Simulation summary

Task: estimate the SevenNet-0 (machine-learned potential) result for InGaTiAs3 [#156].
Answer: volume per atom 25.6 Å³ per atom

Q: What does r2SCAN meta-GGA give for CsCl-type LiHg?
A: The volume per atom is 18.3 Å³ per atom.
In experiments on it, the volume is 17.76 Å³/atom (diffraction).

Q: What does PBE+D3(BJ) give for TaSbBr [#156]?
A: The volume per atom is 22.9 Å³ per atom.

Task: estimate the PET-OMat-S (machine-learned potential) result for W3Mo5N8 [#25] (Pmm2 ordered phase, 44% dissimilar pairs).
Answer: volume per atom 10.2 Å³ per atom

Task: estimate the DFT (PBEsol) result for GaAlNP [#8].
Answer: volume per atom 15.0 Å³ per atom

Q: What does DFT (PBE) give for Ru2Al9 [#14] (P = 3 GPa)?
A: The volume per atom is 16.0 Å³ per atom.

Task: estimate the PBE+D3(BJ) result for HgPBr [#8] (biaxially strained by -0.75% in the (001) plane).
Answer: volume per atom 28.2 Å³ per atom

Q: What does EAM (force field) give for CoFeNi [#156]?
A: The volume per atom is 11.2 Å³ per atom.

Task: estimate the DFT (PBEsol) result for KSbO3 [Pm-3m] (at 2 GPa).
Answer: volume per atom 12.4 Å³ per atom
In the lab, KSbO3 (R-3) at ambient pressure shows a volume of 15.11 Å³/atom (diffraction).

Task: estimate the DFT (PBE) result for NbN [Fm-3m].
Answer: volume per atom 10.8 Å³ per atom
Experimentally, it has a volume of 10.52 Å³/atom (diffraction).

Task: estimate the PET-OMat-S (machine-learned potential) result for Fe3Co3Pt2 [#47].
Answer: volume per atom 12.6 Å³ per atom

Task: estimate the DFT (PBEsol) result for CdZn2In2O6 [#160].
Answer: volume per atom 13.5 Å³ per atom

Task: estimate the MACE-MPA-0 (machine-learned potential) result for TaPF [#65] (remark: doubtful: it relaxed to a cell whose proportions differ from the given one's by over 8%).
Answer: volume per atom 16.4 Å³ per atom

Q: What does DFT-LDA give for AlGa2N3 [#9]?
A: The volume per atom is 10.8 Å³ per atom.

Task: estimate the SevenNet-0 (machine-learned potential) result for LuYAl2O6 [R32].
Answer: volume per atom 10.2 Å³ per atom

Task: estimate the SevenNet-l3i5+D3(BJ) (machine-learned potential) result for CsCl-type CsAu [Pm-3m] (-1.2% uniaxial strain along [001]).
Answer: volume per atom 38.3 Å³ per atom
In experiments on unstrained CsAu (Pm-3m), the volume is 38.71 Å³/atom (diffraction).

Task: estimate the DFT (PBEsol) result for Sc2GaN3 [#139].
Answer: volume per atom 10.7 Å³ per atom

Q: What does DFT (PBE) give for TaSbO5 [P2/m] (+1.6% biaxial strain in the (001) plane)?
A: The volume per atom is 14.3 Å³ per atom.

Task: estimate the CHGNet 0.3.0+D3(BJ) (machine-learned potential) result for alpha-PbO2-type GeO2 [#60].
Answer: volume per atom 9.4 Å³ per atom
Measurements on GeO2 (P42/mnm) find a volume of 9.21 Å³/atom (diffraction).

Q: What does DFT (PBEsol) give for FeN [#139]?
A: The volume per atom is 8.1 Å³ per atom.
Experimentally, FeN (F-43m) has a volume of 9.99 Å³/atom (diffraction).

Q: What does rev-vdW-DF2 give for GeBi4Te7 [#164] (+1.2% axial strain in the [11-20] direction)?
A: The volume per atom is 33.5 Å³ per atom.

Q: What does SevenNet-0 (machine-learned potential) give for wurtz-stannite Li2CdSnS4 (biaxially strained by -1.5% in the (010) plane)?
A: The volume per atom is 23.1 Å³ per atom.
In the lab, unstrained Li2CdSnS4 (Pmn21) shows a volume of 22.48 Å³/atom (296 K, diffraction).

Q: What does DFT (PBE) give for YFe2ZnP3 [Cmcm]?
A: The volume per atom is 17.4 Å³ per atom.

Task: estimate the DFT (PBEsol) result for AgI [Fm-3m].
Answer: volume per atom 26.8 Å³ per atom
As measured, AgI (P6mm) has a volume of 34.45 Å³/atom (diffraction).